Computed values

| compound | space group | case | experiment | functional | remark | result |
|---|---|---|---|---|---|---|
| CaINiP | R3m | two-dimensional crystal, 2-layer | - | DFT-PBE | doubtful | work function 5.33 eV |
| F4MgNi | Cmmm | - | - | DFT-HSE06 | - | computed electronic band gap 6.19 eV |
| tetragonal strontium titanate | - | - | SrTiO3 (cubic, Pm-3m): formation enthalpy = -1684 kJ/mol | WC | doubtful: it includes the strain energy of another functional's geometry | E_f -3.27 eV atom⁻¹ |
| PbF2 | Fm-3m | (111) surface, 3.4 Å film | - | DFT-PBEsol | - | surface formation energy 0.34 J m⁻² |
| GeSe2Sn2Te4 | - | two-dimensional crystal | - | DFT-r2SCAN | - | average nearest-neighbor distance 2.766 Å; geometric thickness (center to center of the outermost atoms) 3.587 Å; lattice parameter along the a axis 3.860 Å; lattice constant b 20.86 Å; mean bond length at the Se site for 3-fold coordination 2.690 Å; mean bond length at the Te site for 3-fold coordination 2.899 Å |
| Ru2PtNi | P4mm | (110) surface, 5.7 Å film | - | DFT-r2SCAN | - | work function 5.03 eV |
| alpha-BiB3O6 | C2 | - | a = 7.116, b = 4.993, c = 6.508 Å (monoclinic, crystal structure from earlier work, on the paper's own axes) | DFT-r2SCAN | - | lattice parameter along the a axis 7.088 Å; lattice constant b 5.081 Å; unit-cell edge length c 6.546 Å |
| YNbO4 | P21 | - | YNbO4 (C2/c): volume = 12.36 Å³/atom (diffraction) | MACE-MPA-0 (machine-learned potential) | - | volume 12.5 Å3/atom |
| BiSbSeTe2 | R3m | two-dimensional crystal, thickness 1 layer | - | HSEsol | doubtful | electron affinity (EA) 4.30 eV |
| FeHfTi2 | P4/mmm | (1 1 0)-oriented surface, 8.4-Å-thick slab | - | WC | doubtful | computed electronic band gap 0.00 eV |
| MnP4Rh | P2/m | - | - | DFT (LDA) | - | DOS near EF (about ±0.4 eV) 0.315 states/eV per atom; spin polarization P close to the Fermi level -6.73 %; maximum atom-resolved spin moment 0.091 μ_B |
| S3SeSn2 | Cm | two-dimensional crystal, thickness 1 layer | - | DFT-r2SCAN | doubtful | electron affinity (EA) 5.16 eV |